DFT results

We ran r²SCAN+rVV10 on orthorhombic intermetallic TiZn4 (Imma, orthorhombic) and found that its ρ is 7.14 g/cm³, its energy above the convex hull of competing phases is 22 meV/atom, its cohesion energy is 2.50 eV/atom and its electronic DOS g(EF) is 0.53 per eV per atom.
We ran r²SCAN+rVV10 on In7RhAs8S32 (I-4) (remark: the magnetic order is undecided) and found that its maximum magnetic moment on an individual atom is 0.87 Bohr magnetons, its saturation magnetization is 0.02 T and its min(E_non-FM) − EFM is 0.0 meV per magnetic atom.
When monoclinic MgCrO4 (magnesium chromate(VI)) (C2/m, monoclinic) is calculated with DD-r²SCANH, the minimum direct energy gap less the fundamental gap with the dielectric-dependent hybrid DD-r²SCANH is 0.00 eV.
When CuNbN2 (R-3m) is calculated with HSE06, the calculated minimum direct band gap is 1.46 eV and the calculated Eg (with SOC) is 1.12 eV. Experiment gives CuNbN2 (R-3m) an optical gap of 1.3 eV (optical absorption onset).